Calculated properties

According to DFT-PBE, the (10-10) surface plane of trigonal N3Sc2V in P-3m1 (13.3 Å slab) has an average nearest-neighbor distance of 2.082 Å, a slab thickness between the outermost nuclei of 12.20 Å and a smallest interatomic separation of 1.856 Å.

According to PBE+D3(BJ), a two-dimensional (2D) nanosheet of rhombohedral NbSSe in R3m (4-layer) has a density of electronic states g(E) within roughly 0.2 eV on either side of the Fermi level of 0.889 states/eV per atom.

At the HSE06@PBE level, monoclinic Cd2Mg3Te6Zn in Cm shows a calculated bandgap of 2.16 eV.

According to DFT-PBE, the point defect Si_As in AsGa (1 in every 16 substituted) has a cell parameter a of 5.738 Å, an average distance from the dopant site to its 4 nearest neighbors of 2.410 Å and a ΔV_atom/V_atom of -0.322 %.

At the PET-OMat-S (machine-learned potential) level, the (11-20) surface of Ga3AlAs4 in P3m1 (6.0 Å film) shows a surface energy of 0.56 J/m2.

According to PBE+D3(BJ), a neutral S vacancy (site 3 of 4) in TaW3S4Se4 in P3m1 (36-atom cell, from the pure elements) has an E_f of 3.77 eV.

At the WC level, α-Ti shows a density of electronic states g(E) within roughly 0.2 eV on either side of the Fermi level of 1.104 states/eV per atom and a mean Fermi speed of 2.688 10⁵ m/s.

At the DFT-r2SCAN level, a two-dimensional (2D) nanosheet of GeSb2Te4 (remark: doubtful) shows an ionization potential (IP) of 4.65 eV.

According to PBE+D3, the (100) surface plane of orthorhombic MgO2Zn in Pmn2_1 (5.0 Å slab) (remark: doubtful: it includes the strain energy of another functional's geometry) has a surface energy of 1.45 J/m2.

According to SevenNet-l3i5 (machine-learned potential), TiSiN2O in P21 has a formation energy per atom of -1.75 eV atom⁻¹.

According to DFT-PBE, the (001) surface plane of baddeleyite (O2Zr) (8.0 Å slab) has a calculated bandgap of 3.94 eV. In experiments on bulk O2Zr (P21/c), the band gap is 5.5 eV.

According to DFT-PBE, the (11-20) surface plane of rhombohedral AgAl2Ni in R3m (7.1 Å slab) (remark: doubtful) has a density of electronic states g(E) within roughly 0.2 eV on either side of the Fermi level of 0.707 states/eV per atom.